DFT (r2SCAN) predicts that h-tungsten(VI) oxide (#191) (+2% (11$\bar{2}$0) biaxial strain) has a calculated minimum direct band gap of 1.620 eV. In the lab, unstrained WO3 (P21/c) shows a smallest direct gap of 3.5 eV (direct optical gap, photoelectrochemical). PET-OMAD-S (machine-learned potential) gives Zr$_3$CP (#63) a G$_{VRH}$ of 94.41 GPa, an E$_{Hill}$ of 235.0 GPa, a Poisson's ratio ν$_H$ in the Hill approximation of 0.245, an aggregate compressional wave velocity V$_P$ of 6.552 km s⁻¹, an isotropic aggregate V$_S$ of 3.809 km s⁻¹ and a Debye characteristic temperature from elastic data of 497.6 K. hybrid DFT (HSE06) gives TiRuIr$_2$ (#123) a N(E) within ~0.2 eV of E$_F$ of 0.681 states/eV per atom and an avg. Fermi velocity v$_F$ of 6.182 10⁵ m/s. hybrid DFT (HSE06) gives MnFe$_6$Ge (#187) (+2.4% [11$\bar{2}$0] uniaxial strain) a magnetization M of 2.57 μB/atom. PET-OMAD-S (machine-learned potential) predicts that Hf2CoNi3Si4 (Cm) (+2.25% shear strain between [001] and [010]) has a strain energy of 1.481 meV/atom and a τ of 1.604 GPa. DFT (r2SCAN) gives Si$_2$Te$_5$ (#12) an atomic volume of 33.1 Å^3/atom. WC predicts that Cs$_3$Au$_2$I (#123) has a calculated minimum direct band gap of 2.244 eV. DFT (r2SCAN) gives AgCu2Sn4 (R-3m) a calculated band gap of 0.00 eV. DFT (r2SCAN) predicts that Pb4GeS2Se3 (R3m) has an atomic volume of 27.0 Å^3/atom. r²SCAN+D3(BJ) predicts that C14H8Se2 (P21/c) has a m$_h$* (harmonic average over directions) of 3.369 m0, a G$_{VRH}$ of 4.87 GPa, an E$_{Hill}$ of 12.72 GPa and a Poisson's ratio ν$_H$ in the Hill approximation of 0.305. hybrid DFT (HSE06) gives Cd$_2$Zn$_5$S$_7$ (#160) a calculated minimum direct band gap of 2.639 eV. PBEsol+SOC predicts that Rh<sub>2</sub>UGe<sub>2</sub> (I4/mmm) has a magnetization M of 0.00 μB/atom. PET-OMAD-S+D3(BJ) (machine-learned potential) predicts that rhombohedral ZIS has an atomic volume of 21.7 Å^3/atom. Experiment gives it a volume of 22.65 Å³/atom (diffraction). r²SCAN+rVV10 gives In$_2$CuAu$_3$Sn$_3$ (#156) a heat of formation of -0.12 eV/atom. DFT (PBEsol) gives LiAgAl$_2$Se$_4$ (#82) (remark: doubtful) a m$_h$* (harmonic average over directions) of 1.450 m0. hybrid DFT (HSE06) gives HgCd$_7$S$_6$Se$_2$ (#156) a calculated minimum direct band gap of 1.463 eV and a median optical excitation energy of 6.376 eV. hybrid DFT (HSE06) predicts that Ti$_2$Cr$_2$CN$_3$ (#35) (+1.5% [001] uniaxial strain) has a calculated band gap of 0.00 eV. DFT (r2SCAN) predicts that In$_4$GaAs$_4$Bi (#160) has an atomic volume of 29.2 Å^3/atom. rev-vdW-DF2 gives C$_{18}$H$_{10}$Cl$_2$ (#2) (at p = 6 GPa) (remark: doubtful) an electron effective mass m* of 3.79 m0. DFT (r2SCAN) predicts that TiMo15 (Pm-3m) has a ρ of 9.896 g/cm3, an average nearest-neighbor distance of 2.723 Å, a unit-cell parameter a of 6.296 Å and an average nearest-neighbor distance at the 8-coordinate Ti site of 2.733 Å. DFT (LDA) predicts that In$_3$GaAs$_2$Sb$_2$ (#42) (+1.5% (001) biaxial strain, out-of-plane dimension fixed) has a calculated band gap of 0.00 eV. PET-OMat-S (machine-learned potential) gives CaMgCoGa$_2$ (#123) a G$_{VRH}$ of 23.54 GPa, an E$_{Hill}$ of 62.35 GPa, a C$_{11}$ of 170.4 GPa, a C$_{12}$ of 18.55 GPa, a C$_{13}$ of 5.96 GPa and a C$_{33}$ of 135.5 GPa. rev-vdW-DF2 predicts that α-molybdenum(VI) oxide (+1.6% (010) biaxial strain) has a strain energy of 1.363 meV/atom and an avg. in-plane stress (+ = tension) of 1.420 GPa. DFT (r2SCAN) gives MoNi$_7$ (#225) (-4.5% (001) biaxial strain, out-of-plane dimension fixed) a N(E) within ~0.2 eV of E$_F$ of 0.951 states/eV per atom, a near-E$_F$ spin polarization of -32.28 %, a largest single-site spin moment (m$_{max}$) of 0.834 Bohr magnetons, a strain energy of 82.15 meV/atom and an avg. in-plane stress (+ = tension) of -29.12 GPa. SevenNet-0 (machine-learned potential) gives MnNi$_2$ (#11) (+3% [100] uniaxial strain) an atomic volume of 11.5 Å^3/atom. r²SCAN+D3(BJ) predicts that C$_{13}$H$_{16}$Ru (#2) (at p = 8 GPa) (remark: without LO-TO splitting) has a highest-frequency Γ mode without LO–TO splitting of 3292 cm⁻¹. LAK gives Ga$_3$NAs$_2$ (#156) a N(E) within ~0.4 eV of E$_F$ of 0.066 states/eV per atom. PBEsol+DMFT predicts that Ta$_4$Pt$_5$Pd (#123) (+1.5% [100] uniaxial strain) has a maximum dynamically screened moment of a d shell in the paramagnetic state of 0.026 Bohr magnetons, a largest instantaneous d-shell magnetic moment of 0.683 Bohr magnetons and a m*/m$_{band}$ of 1.007. GW (G0W0@r²SCAN) gives Ge$_2$SiN$_4$ (#122) a calculated band gap of 4.56 eV. rev-vdW-DF2 gives Ir7Ga (Fm-3m) (remark: doubtful) a N(E) within ~0.2 eV of E$_F$ of 0.825 states/eV per atom. PBEsol+DMFT gives CaCrRh$_2$ (#123) (at p = 9 GPa) a maximum dynamically screened moment of a d shell in the paramagnetic state of 2.124 Bohr magnetons and a largest instantaneous d-shell magnetic moment of 2.793 Bohr magnetons. r²SCAN+D3(BJ) gives Hf$_2$VS$_2$Se$_4$ (#8) a N(E) within ~0.2 eV of E$_F$ of 0.354 states/eV per atom, a near-E$_F$ spin polarization of 67.32 % and a largest single-site spin moment (m$_{max}$) of 1.423 Bohr magnetons.